Simulation summary

Compound; Space group; System; Theory; Remark; Result; expt.
CuKH2Te2; Pm; -; DFT-PBE; -; electron effective mass m* 0.28 mₑ; -
ordered SnS0.5Se0.5; R-3m; on the lattice of Pb2SSe; DFT-PBE; -; "mean distance to the closest neighbouring atom 3.033 Å; average distance from the Sn site to its 6 nearest neighbors 3.052 Å"; -
InAl5Sb6; Pmm2; -; optB88-vdW; doubtful; electron effective mass m* 0.16 mₑ; -
GeSi2N4; Pm; -1.6% uniaxial strain along [100]; GFN1-xTB (tight binding); -; calculated lowest direct bandgap 3.910 eV; -
mercury zinc sulfide (HgZn5S6); Pm; -; DFT-PBEsol; -; electron effective mass m* 0.14 mₑ; -
Al4N3F3; C2; -; DFT-r2SCAN; -; mean atomic volume 10 Å^3/atom; -
SnGeSi2O8; C2; +0.8% uniaxial strain along [100]; SevenNet-0 (machine-learned potential); -; "energy relative to the unstrained structure 0.111 meV atom⁻¹; applied uniaxial stress (σ > 0 for tension) 0.272 GPa"; -
Sc2CdS4; Fd-3m; -; optB88-vdW; -; formation energy per atom -1.9 eV/atom; -
zinc-blende NiO; F-43m; -; DFT-PBEsol; -; "ρ 5.824 g/cm³; mean distance to the closest neighbouring atom 1.905 Å; a 4.400 Å; average distance from the Ni site to its 4 nearest neighbors 1.905 Å"; NiO (bunsenite, Fm-3m): density = 6.809 g/cm³ (X-ray)
η-AuSn4; Ccce; +1.6% biaxial strain in the (010) plane; DFT-PBE; doubtful; energy relative to the unstrained structure 1.646 meV atom⁻¹; -
Si; R-3m; at 10 GPa; DFT-PBE; -; mean atomic volume 15 Å^3/atom; Si (Fd-3m) at ambient pressure: volume = 20.02 Å³/atom (298 K, diffraction)
SnNaFBr2; P4/mmm; -; DFT-PBE; -; electron effective mass m* 0.51 mₑ; -